PBE+D3(BJ) run on MoReS₄ (space group Pm, no. 6) finished: shortest distance from Mo to its first shell of neighbours = 2.398 Å, longest distance from Mo to its first shell of neighbours = 2.443 Å
PBE run on alpha-aluminum(III) oxide, -3.6% (0001) biaxial strain, out-of-plane dimension fixed finished: static dielectric constant = 9.2; vs experimental value: unstrained Al2O3 (R-3c): static permittivity = 9.4 (96% alumina ceramic)
vdW-DF-C09 run on TaMnB2 (space group Amm2) finished: net magnetic moment = 0.40 μB/atom
MACE-MPA-0 (machine-learned potential) run on SnGeSiSe6 (space group P2), -0.8% biaxial strain in the (100) plane finished: energy relative to the unstrained cell = 0.575 meV/atom, mean in-plane stress, positive in tension = -0.302 GPa
PBEsol run on Fe₃SSe₂ (space group Cmcm, no. 63), with the lattice vectors of Cu₃SSe₂ finished: net magnetic moment = 1.42 μB/atom
LDA run on tungsten silicide (WSi₂) (space group P6/mmm, no. 191) (remark: without LO-TO splitting) finished: highest zone-center phonon frequency = 389 cm-1; vs experimental value: WSi2 (I4/mmm): highest zone-centre phonon = 450 cm⁻¹ (film, Raman scattering)
PBEsol run on Cd4Se3Te (space group Cm), +1.12% shear strain between [010] and [100] finished: computed band gap = 0.26 eV
PBEsol run on TaNbSb₂ (space group Imm2, no. 44) finished: volume = 20.7 Å³/atom
r2SCAN run on HVO2 (space group Cmcm) finished: volume = 8.6 Å³/atom
PET-OMat-S (machine-learned potential) run on WMoTe4, sheet, +6% uniaxial strain along a shortest lattice vector, other dimensions held finished: energy relative to the unstrained cell = 29.71 meV/atom, uniaxial stress, positive in tension = 4.050 N/m
PBEsol run on CdZnSe2 (space group P3m1), +0.5% biaxial strain in the (0001) plane finished: lowest optical phonon at the zone centre (negative if imaginary) = 39.55 cm⁻¹
SCAN run on Ta₂NbVO₁₀ (space group Pm, no. 6) (remark: doubtful) finished: mean electron effective mass = 4.00 m_e